How well do first-principles methods describe Li3Ga(BO3)2 (P-1)?

Volume
- calculated, the RPA on the volume (on PBEsol's orbitals): 9.76 Å³/atom
- calculated, DFT (r2SCAN): 9.69 Å³/atom
- lab: 9.46 Å³/atom (diffraction)